Simulation summary

Compound & Symmetry & Method & Result & experiment \\
\hline
Ba$_{2}$TiSnO$_{6}$ & Amm2, orthorhombic & HSE06 & computed direct band gap 4.29 eV & - \\
Al2SnO4 & Ama2 & HSE06 & computed direct band gap 4.68 eV & - \\
BaCaGe & Pnma, orthorhombic & HSE06 & computed direct band gap 0.67 eV & - \\
KBa$_{2}$Ta$_{3}$O$_{10}$ & Amm2, orthorhombic & HSE06 & computed direct band gap 3.80 eV & - \\
CuScTeSe & P2$_{1}$/m, monoclinic & HSE06 & computed direct band gap 0.87 eV; calculated density 5.27 g/cc & - \\
Y$_{2}$ZnSe$_{4}$ spinel & - & HSE06 & computed direct band gap 1.06 eV & - \\
HgP2 & P-3m1 & r2SCAN+D4 & computed direct band gap 0.51 eV & - \\
vanadium(V) oxide & C2/m, monoclinic & r2SCAN+rVV10 & computed direct band gap 2.51 eV & V2O5 (Pmmn): smallest direct gap 2.3 eV (powder, diffuse reflectance) \\
CrSb$_{2}$S$_{4}$I & C2/m, monoclinic & HSE06 & computed direct band gap 1.55 eV & - \\
CdSiO3 & R-3c & HSE06 & computed direct band gap 4.51 eV; calculated density 6.86 g/cc; formation energy with respect to competing phases 290 meV/atom & CdSiO3 (P21/c): band gap 5.1 eV (powder, 10 K, synchrotron UV-VUV luminescence excitation edge), density 4.928 g/cm³ \\
ordered Sr$_{0.5}$Ca$_{1.5}$NBr & Pm, monoclinic & HSE06 & computed direct band gap 3.31 eV & - \\
Mg2HfTiO6 & R3 & HSE06 & computed direct band gap 5.50 eV & - \\
K$_{3}$BN$_{2}$ & P4$_{2}$/mnm, tetragonal & HSE06 & computed direct band gap 2.47 eV & - \\
Ca$_{3}$AsN & P6$_{3}$/mmc, hexagonal & HSE06 & computed direct band gap 1.19 eV & - \\
CaBi2TiO6 & R3 & HSE06 & computed direct band gap 4.27 eV; calculated density 7.03 g/cc; formation energy with respect to competing phases 68 meV/atom & - \\
Cs3KHBr5 & P63/m & HSE06 & computed direct band gap 5.70 eV & - \\